Calculated properties

## hexagonal Ta$_5$Ni (space group P6$_3$/mmc, #194)
MACE-MPA-0 (machine-learned potential) results
mean atomic volume: 17.2 Å³/atom

## tetragonal BaTiO$_3$ (space group P4mm, #99)
r²SCAN+D3(BJ)-ATM results
mean atomic volume: 12.9 Å³/atom
observed: volume = 12.86 Å³/atom (diffraction)

## Y4CoRhPd (space group P2/m)
HSEsol+SOC results
mean atomic volume: 21.6 Å³/atom

## tetragonal Sn$_5$SSe$_3$Te (space group I4mm, #107), under uniaxial strain of +1% in the [001] direction
SOGGA11 results
mean atomic volume: 26.4 Å³/atom

## tetragonal Y$_2$Ga$_2$Sn$_2$N (space group I4/mmm, #139)
r²SCAN results
mean atomic volume: 21.5 Å³/atom

## hexagonal CaAuBi (space group P6$_3$/mmc, #194)
r²SCAN results
mean atomic volume: 27.4 Å³/atom
observed: CaAuBi (F-43m): volume = 26.80 Å³/atom (diffraction)

## tetragonal Sc$_2$Cu (space group I4/mmm, #139)
AM05 results
mean atomic volume: 19.3 Å³/atom

## monoclinic In$_4$SiS$_4$ (space group Cc, #9)
r²SCAN results
mean atomic volume: 25.9 Å³/atom

## CoPd2PtTe6 (space group R-3)
r²SCAN results
mean atomic volume: 23.2 Å³/atom

## MnAlB (space group C2/m)
HSE06 results
mean atomic volume: 10.1 Å³/atom

## τ-MnAl
r²SCAN results
mean atomic volume: 13.4 Å³/atom

## rhombohedral Fe$_3$Si$_2$ (space group R-3m, #166), -2.25% (0001) biaxial strain
PET-OMat-S (machine-learned potential) results
mean atomic volume: 12.1 Å³/atom

## paraelectric LiNbO$_3$
r²SCAN+SOC results
mean atomic volume: 10.6 Å³/atom
observed: volume = 10.29 Å³/atom (diffraction)

## tetragonal WIr$_4$ (space group I4/m, #87)
SevenNet-l3i5 (machine-learned potential) results
mean atomic volume: 14.8 Å³/atom

## orthorhombic AlGaTe$_3$ (space group Pmm2, #25)
PBEsol results
mean atomic volume: 30.9 Å³/atom

## tetragonal Cd$_2$Zn$_3$Se$_5$ (space group I-4m2, #119)
r²SCAN+D3(BJ) results
mean atomic volume: 24.6 Å³/atom

## tetragonal AgGa$_2$PSe$_2$ (space group I-4m2, #119)
HSE06 results
mean atomic volume: 23.4 Å³/atom

## trigonal Ca$_2$H$_3$Br (space group P-3m1, #164), under uniaxial strain of +1.6% in the [0001] direction
r²SCAN results
mean atomic volume: 15.2 Å³/atom

## monoclinic C$_2$H$_8$N$_4$O$_3$ (space group P2$_1$/c, #14), under 2 GPa pressure
r²SCAN+D3(BJ) results
mean atomic volume: 7.7 Å³/atom
observed: C2H8N4O3 (P21/c) at ambient pressure: volume = 8.65 Å³/atom (293 K, diffraction)

## orthorhombic LuSe$_2$ (space group Pmmn, #59), under uniaxial strain of +3% in the [100] direction
PET-OMat-S (machine-learned potential) results
mean atomic volume: 22.4 Å³/atom

## cubic Sc$_3$InO (space group Pm-3m, #221)
LAK results
mean atomic volume: 18.3 Å³/atom

## tetragonal Ir$_2$GeB$_2$ (space group I4/mmm, #139)
OFR2 results
mean atomic volume: 11.7 Å³/atom

## trigonal TlGaSTe (space group P3m1, #156)
r²SCAN+D3(BJ) results
mean atomic volume: 28.9 Å³/atom

## rhombohedral ScHf$_2$Ru$_9$ (space group R-3m, #166)
MACE-MPA-0 (machine-learned potential) results
mean atomic volume: 16.3 Å³/atom